* In<sub>2</sub>Ag<sub>2</sub>Se<sub>3</sub>S [Pm], +2% [010] uniaxial strain: PET-OMat-S (machine-learned potential) volume per atom 28.5 Å³ per atom
* PtNa<sub>2</sub>S<sub>2</sub> [Immm]: DFT (LDA) volume per atom 18.8 Å³ per atom
* Zn<sub>3</sub>Ir<sub>6</sub>MoCr<sub>2</sub> [Cmmm]: DFT-PBEsol volume per atom 13.5 Å³ per atom
* AlAsO<sub>4</sub> [I4<sub>1</sub>md]: DFT-PBEsol volume per atom 9.2 Å³ per atom; vs experiment: AlAsO4 (P3121): volume = 13.68 Å³/atom (diffraction)
* Ga<sub>2</sub>ZnPt<sub>2</sub> [P-3m1]: HISS volume per atom 16.1 Å³ per atom
* Ba2Sr2AsSbBr2 [P2/m]: optB88-vdW volume per atom 37.9 Å³ per atom
* PbCsSbBr<sub>6</sub> [P312]: DFT-PBEsol volume per atom 42.8 Å³ per atom
* Sr2MnWO6 [I4/m]: PET-OMat-S (machine-learned potential) (remark: not the ground state) volume per atom 13.5 Å³ per atom; vs experiment: Sr2MnWO6 (P21/c): volume = 12.92 Å³/atom (diffraction)
* Au<sub>2</sub>SrAs<sub>2</sub> [I4/mmm]: DFT-r2SCAN volume per atom 22.2 Å³ per atom
* GaCdPdBa [R3m]: PET-OMAD-S (machine-learned potential) volume per atom 25.7 Å³ per atom
* MgLaIrGe2 [I-4m2]: DFT-PBEsol volume per atom 19.2 Å³ per atom
* AgCs<sub>4</sub>I<sub>3</sub> [Cmmm], under 4 GPa pressure: DFT (LDA) volume per atom 40.8 Å³ per atom
* ZnCdBe<sub>2</sub>Se<sub>2</sub>S<sub>2</sub> [C2]: PET-MAD-S 1.6 (machine-learned potential) volume per atom 19.5 Å³ per atom
* MgK2ZnH6 [Fm-3m]: MS-PBEl volume per atom 12.5 Å³ per atom
* Ga<sub>4</sub>PSb<sub>3</sub> [Cm]: CHGNet 0.3.0 (machine-learned potential) volume per atom 27.0 Å³ per atom
* MoSi2-type AlAu<sub>2</sub>: vdW-DF3-opt2 volume per atom 16.5 Å³ per atom
* Cd<sub>3</sub>MgS<sub>4</sub> [P-43m], (001) plane strained biaxially by -2.4%: rev-vdW-DF2 volume per atom 24.4 Å³ per atom
* Zr3Ge2Sn [P3m1]: DFT-PBEsol volume per atom 22.6 Å³ per atom
* Ag<sub>2</sub>Y<sub>2</sub>TeSe<sub>3</sub> [Cm]: DFT-r2SCAN volume per atom 25.9 Å³ per atom
* MgMn3STe3 [C2]: HISS (remark: doubtful) volume per atom 29.9 Å³ per atom
* Ti2Ru2C3 [C2/m]: MACE-MPA-0 (machine-learned potential) volume per atom 10.8 Å³ per atom
* HgCs<sub>2</sub>Rb<sub>2</sub>P<sub>2</sub> [R-3m]: PET-MAD-S 1.6+D3(BJ) (machine-learned potential) volume per atom 41.2 Å³ per atom
* BeMgCd<sub>2</sub>S<sub>2</sub>Se<sub>2</sub> [Pm]: DFT-PBEsol volume per atom 22.8 Å³ per atom
* Ga<sub>2</sub>CS [P-4m2]: SCAN volume per atom 16.0 Å³ per atom
* Ag4SnGe [P1]: HSEsol volume per atom 18.1 Å³ per atom
* GaAlLu<sub>6</sub>N<sub>2</sub> [Fm-3m]: DFT-HSE06 volume per atom 19.8 Å³ per atom
* Al<sub>2</sub>La<sub>2</sub>Se<sub>3</sub>S [Cm]: DFT-PBEsol volume per atom 23.4 Å³ per atom
* BaCdGa2Al [I-4m2]: DFT-PBEsol volume per atom 22.9 Å³ per atom
* SnIrNb [F-43m]: optB86b-vdW volume per atom 19.9 Å³ per atom
* ScPO<sub>4</sub> [Cmmm]: DFT (LDA) volume per atom 9.3 Å³ per atom; vs experiment: ScPO4 (I41/amd): volume = 10.50 Å³/atom (diffraction)
* GaAlN<sub>2</sub> [R3m], (0001) plane strained biaxially by -1.6%: DFT-r2SCAN volume per atom 10.6 Å³ per atom
* CdSb<sub>2</sub> [I4<sub>1</sub>22], (110) plane strained biaxially by +0.75%: SG4 volume per atom 30.5 Å³ per atom